First-principles data

When alpha-cristobalite-like CO2 (space group P41212, no. 92) (-3.6% biaxial strain in the (001) plane) is calculated with LDA, the hole mass (harmonic mean over directions) is 1.403 m_e.
When Ag2CdPb (space group F-43m) is calculated with PET-OMat-S (machine-learned potential) (remark: without LO-TO splitting), the top optical phonon is 94 cm-1.
We ran vdW-DF-cx on VMoCl6 (space group P-31m) and found that its density of states within about 0.2 eV of the Fermi level is 0.632 states/eV per atom, its spin polarisation near the Fermi level is 79.67 % and its largest spin moment on one atom is 1.719 μB.
We ran PBE+U on Rb5Fe2NiO6 (space group I-42d, no. 122) and found that its volume is 20.4 Å³/atom.
When ordered Mo0.5W0.5Co3 (space group P-6m2, no. 187) is calculated with EAM (force field) (remark: without LO-TO splitting), the top optical phonon is 293 cm-1.
In the lab, GaN (phase not stated) shows a band gap of 3.4 eV (direct, approximate). When GaN (space group P-6m2, no. 187) is calculated with GW (G₀W₀@PBE), the calculated band gap is 2.12 eV.
When ordered Ge0.5Si2.5N4 (space group Pm, no. 6) (-1% uniaxial strain along [010]) is calculated with PBE, the energy relative to the unstrained cell is 1.655 meV/atom and the uniaxial stress, positive in tension is -4.728 GPa.
We ran CHGNet 0.3.0 (machine-learned potential) on delta-WN (space group P-6m2) and found that its lowest optical phonon at the zone centre (negative if imaginary) is 227.8 cm⁻¹.
As measured, unstrained BaCl2 (Fm-3m) has a volume of 32.95 Å³/atom (diffraction). We ran PBEsol on fluorite-type BaCl2 (+1% uniaxial strain along [001]) and found that its volume is 31.8 Å³/atom.
When W3TaS4Se4 (space group P3m1, no. 156) (+1.6% biaxial strain in the (0001) plane) is calculated with GFN1-xTB (tight binding), the volume is 18.2 Å³/atom.
We ran WC on ordered In0.75Ga0.25Te0.5Se0.5 (space group F222, no. 22) (-1% uniaxial strain along [001]) and found that its energy relative to the unstrained cell is 0.360 meV/atom and its uniaxial stress, positive in tension is -0.414 GPa.
As measured, Fe3Pt (Pm-3m) has an ordered moment of 2.7 μB (ordered fcc, for Fe). We ran r2SCAN on L12 Fe3Pt (space group Pm-3m, no. 221) and found that its density of states within about 0.2 eV of the Fermi level is 0.954 states/eV per atom, its mean Fermi velocity is 3.276 10⁵ m/s, its spin polarisation near the Fermi level is -72.40 % and its largest spin moment on one atom is 2.962 μB.
When Al3As2Sb (space group P3m1, no. 156) (-0.75% uniaxial strain along [0001]) is calculated with PET-MAD-S 1.6 (machine-learned potential), the volume is 24.9 Å³/atom.
We ran PET-OMat-S (machine-learned potential) on PtAuPd2Zn4 (space group Pmmm, no. 47) and found that its shear modulus (Hill average) is 46.81 GPa and its Young's modulus (Hill average) is 126.5 GPa.
When MgZn5O6 (space group Cm, no. 8) is calculated with MACE-MPA-0 (machine-learned potential), the shear modulus (Hill average) is 40.90 GPa and the Young's modulus (Hill average) is 111.0 GPa.
When InAlO3 (space group R3, no. 146) is calculated with PBE, the hole mass (harmonic mean over directions) is 2.027 m_e.